Formula	Symmetry	System	Method	Remark	Result	experiment
Ti2LaCaO6	No. 225	-	PBE	-	frequency of the lowest Γ-point optical mode (negative values denote imaginary frequencies) -186.8 1/cm	-
NbTaYLaO8	No. 3	under biaxial strain of -0.75% in the (001) plane	PBE	-	electron effective mass m* 2.26 m_e	-
zinc germanium nitride	No. 160	-	PET-MAD-S 1.6 (machine-learned potential)	-	V/N 11.5 Å³ per atom	ZnGeN2 (Pna21): volume = 11.40 Å³/atom (diffraction)
ZrHfC2	No. 123	-	PBE	-	V/N 12.8 Å³ per atom	-
MoHfP2	P-3m1	+2.4% uniaxial strain along [11-20]	PET-OMat-S (machine-learned potential)	-	energy difference ΔE with respect to the unstrained lattice 4.431 meV/atom; longitudinal stress in uniaxial tension (+) or compression (−) 3.577 GPa	-
B2 rubidium iodide	-	-	PBE	-	Poisson's ratio (Hill) 0.286; longitudinal acoustic velocity (polycrystalline average) 2.184 km/s; transverse acoustic velocity v_T in polycrystalline form 1.195 km/s; Debye temperature derived from elastic moduli 111.4 K	RbI (B1, Fm-3m): longitudinal speed of sound = 2.24 km/s (polycrystal); RbI (Fm-3m): transverse speed of sound = 1.2 km/s (at 298 K), Debye temperature = 103 K; RbI (NaCl structure, Fm-3m): Poisson's ratio = 0.304 (polycrystal, 298 K, Voigt-Reuss-Hill average of single-crystal constants, from single-crystal elastic constants)
t-selenium	-	under biaxial strain of -3.6% in the (10-10) plane	PBE+D3	-	V/N 25.2 Å³ per atom	unstrained Se (P3121): volume = 27.26 Å³/atom (diffraction)
Al3P2As	No. 156	+1% [0001] uniaxial strain, lateral dimensions fixed	PBEsol	-	total (electronic + ionic) dielectric constant 10.9	-
Sn5Pb5S6Te4	No. 8	under biaxial strain of +1.2% in the (100) plane	PBEsol	-	lattice parameter along the a axis 30.47 Å; lattice parameter b 4.324 Å; c 8.739 Å; theoretical density 6.781 g/cc; avg. NN distance r_NN 2.882 Å; shortest Te–X distance (X in the first shell) 3.036 Å	-
FeRuSc2O6	No. 146	-	vdW-DF-cx	-	average DOS within approximately ±0.2 eV of the Fermi level 0.570 states/eV per atom; spin polarisation in the vicinity of the Fermi level 38.82 %; max. atomic spin moment m_s 3.626 μ_B	-
Zn4CdSnO6	No. 146	-	CHGNet 0.3.0 (machine-learned potential)	-	bulk modulus 89 GPa	-
Ca2K3SbO6	No. 70	uniaxial strain ε = -2.4% along [010]	PBEsol	-	energy difference ΔE with respect to the unstrained lattice 3.787 meV/atom; longitudinal stress in uniaxial tension (+) or compression (−) -3.351 GPa	-
tetragonal PbTiO3	P4mm	at 16 GPa	r²SCAN	-	direction-averaged hole mass m_h (harmonic mean) 0.423 m_e	-
Sc5Y2N7	No. 166	-	PBE	doubtful: it includes the strain energy of another functional's geometry	E_f -1.82 eV atom⁻¹	-
AlGaN2	No. 156	uniaxial strain ε = +2% along [11-20]	PET-MAD-S 1.6 (machine-learned potential)	-	V/N 11.0 Å³ per atom	-
As4P3Br3	-	sheet, uniaxial strain of +2.4% parallel to the shortest primitive vector	HSE06@PBE	doubtful	IP 5.78 eV	-